According to GGA-PBEsol, cubic AuMn (space group Pm-3m, No. 221) (remark: not the ground state) has a D(E) averaged from about 0.2 eV below to about 0.2 eV above EF of 0.609 states/eV per atom, an average electron speed at the Fermi level of 6.236 10⁵ m/s, an electron spin polarization in an energy window around EF of -48.69 % and a highest spin moment of any atom of 3.830 Bohr magnetons. Measurements on AuMn (CsCl type, tetragonally distorted at room temperature, P4/mmm) find an ordered moment of 4.6 μB (for Mn, extrapolated to 0 K). According to GGA-PBE, M-O4TaY has a computed lowest direct bandgap of 4.111 eV. In the lab, it shows an optical gap of 5.0 eV (single crystal, absorption edge from Tauc plots of polarized transmittance). According to SevenNet-l3i5 (machine-learned potential), RbNaPb2F6 (space group P4/mmm) (remark: doubtful: it relaxed to a cell whose proportions differ from the given one's by over 8%; without LO-TO splitting) has a maximum zone-center phonon frequency (no LO-TO splitting) of 417 cm-1. According to LDA, double perovskite AgCl6Rb2Sb (+2.4% biaxial strain in the (111) plane) has an average electron effective mass of 0.35 mₑ. According to SCAN, trigonal HfS6TiZr (space group P3m1, No. 156) has a D(E) averaged from about 0.2 eV below to about 0.2 eV above EF of 0.284 states/eV per atom. At the GGA-PBEsol level, trigonal Ga3In2Sb9Sc3Y (space group P31m, No. 157) shows a volumetric mass density of 6.364 g/cc, an average nearest-neighbor distance ⟨dNN⟩ of 2.879 Å, a lattice parameter a of 6.986 Å, a c-axis lattice parameter of 10.85 Å and an average distance from the Sb site to its 6 nearest neighbors of 2.960 Å. At the GGA-PBE level, B2 HfCo (space group Pm-3m) (remark: not the ground state; doubtful) shows a highest spin moment of any atom of 0.855 Bohr magnetons. At the MACE-MPA-0 (machine-learned potential) level, Al3PN2 (space group Cmc21) shows a bulk modulus B0 of 142 GPa.